Calculated properties

| compound | space group | case | method | transverse speed of sound in a polycrystal [km/s] | elastic Debye temperature [K] | experimental value |
|---|---|---|---|---|---|---|
| cristobalite-type BAsO4 | I-4 | +0.5% biaxial strain in the (001) plane | GGA-PBEsol | 3.392 | 490.6 | - |
| NaLi3I4 | Pm-3m | - | PBE+D3 | 1.931 | 209.1 | - |
| GaAlSb2 | P-4m2 | - | GGA-PBEsol | 2.482 | 267.4 | - |
| NbMo | Cmme | - | GGA-PBEsol | 3.032 | 399.0 | Nb0.5Mo0.5 (alloy, bcc, Im-3m): Debye temperature = 380 K (calorimetric) |
| silver aluminum sulfide | P3m1, No. 156 | +0.75% [0001] uniaxial strain | GGA-PBEsol | 2.820 | 358.9 | - |
| ordered Mg2Sn0.5Si0.5 | P4/mmm, No. 123 | - | GGA-PBEsol | 3.409 | 393.7 | Mg2Sn0.5Si0.5 (alloy, Fm-3m): Debye temperature = 262 K (polycrystal, calorimetric, Sb-doped; from T3 term counting one oscillator per formula unit, low-temperature heat capacity) |
| GaBNP | P3m1, No. 156 | biaxially strained by +3% in the (0001) plane | GGA-PBEsol | 5.103 | 724.0 | - |
| rocksalt zinc oxide | - | - | GGA-PBEsol | 3.162 | 495.2 | ZnO (P63mc): Debye temperature = 414 K (calorimetric, T→0 limit from published cryogenic heat capacities); ZnO (wurtzite, P63mc): transverse speed of sound = 2945 m/s, or 2.945 km/s |